DFT results

BaMgZn₂Ga₂ in P-3m1, #164
functional: r²SCAN
V/N: 22 Å³ per atom

Hf₂ZrFe₉ in R-3m, #166
functional: r²SCAN
V/N: 14 Å³ per atom

SrSc₂Pt₂ in I4/mmm, #139
functional: r²SCAN
V/N: 23 Å³ per atom

RbSrDyCl₆ in P-31c, #163
functional: r2SCAN+rVV10
V/N: 34 Å³ per atom

Rb2LaHgF8 in P-1
functional: r²SCAN
V/N: 18 Å³ per atom

CaPaCl₆ in R-3, #148
functional: r2SCAN+rVV10
V/N: 29 Å³ per atom

rubidium tetrachloroferrate(III) in Pnma, #62
functional: r2SCAN+U+rVV10
V/N: 30 Å³ per atom
measured: volume 31.08 Å³/atom (293 K, diffraction)

La2AuAs in Cmcm
functional: r2SCAN+rVV10
V/N: 29 Å³ per atom

Dy₁₂C₆I₁₇ in C2/c, #15
functional: r2SCAN+rVV10
V/N: 30 Å³ per atom

BaSn₄Te₅ in Immm, #71
functional: r2SCAN+rVV10
V/N: 34 Å³ per atom

Cs2CeSc2S6 in C2/m
functional: r2SCAN+rVV10
V/N: 29 Å³ per atom

Sc2HfZr in Pmm2
functional: r²SCAN
V/N: 24 Å³ per atom

LiTl₂LaBr₆ in P2₁/c, #14
functional: r2SCAN+rVV10
V/N: 32 Å³ per atom

Eu₂SiN₃ in Cmce, #64
functional: r²SCAN
V/N: 14 Å³ per atom
measured: volume 13.94 Å³/atom (200 K, diffraction)

TlIn5Se7 in P21/m
functional: r2SCAN+rVV10
V/N: 26 Å³ per atom
measured: volume 25.80 Å³/atom (diffraction)

Np(HPO₃)₂ in C2/m, #12
functional: r2SCAN+rVV10
V/N: 13 Å³ per atom

InTiSnI₆ in C2, #5
functional: r2SCAN+U+rVV10
V/N: 41 Å³ per atom

RbAg₂AsO₄ in I-42m, #121
functional: r²SCAN
V/N: 16 Å³ per atom

Sc₆CuC₄ in Cmcm, #63
functional: r²SCAN
V/N: 15 Å³ per atom

CaTiPt₂Al in I-4m2, #119
functional: r²SCAN
V/N: 19 Å³ per atom

TcAuAl2 in P4/mmm
functional: r²SCAN
V/N: 14 Å³ per atom

Rb₂NpI₂Cl₄ in C2/m, #12
functional: r2SCAN+rVV10
V/N: 36 Å³ per atom

C₂₈H₄₀B₂N₈Ni in P-1, #2
functional: r2SCAN+rVV10
V/N: 8 Å³ per atom

La₂SbP in P4/mmm, #123
functional: r2SCAN+rVV10
V/N: 31 Å³ per atom

Ra₂Sr₂Sb₂O in I4/mmm, #139
functional: r2SCAN+rVV10
V/N: 34 Å³ per atom

Mg₂AgZn₃ in R-3m, #166
functional: r²SCAN
V/N: 17 Å³ per atom

CuZnPtO₄ in Imma, #74
functional: r2SCAN+U
V/N: 11 Å³ per atom

AgPd(BF₄)F₂ in P1, #1
functional: r²SCAN
V/N: 14 Å³ per atom

TbOsGa₃ in Pm-3m, #221
functional: r²SCAN
V/N: 17 Å³ per atom
measured: volume 17.54 Å³/atom (diffraction)

In₈GaSn₂ in Immm, #71
functional: r²SCAN
V/N: 27 Å³ per atom

CaY₁₅O₂₄ in C2, #5
functional: r²SCAN
V/N: 15 Å³ per atom

Rb₄NpPu₃O₁₂ in I4/mmm, #139
functional: r2SCAN+U
V/N: 16 Å³ per atom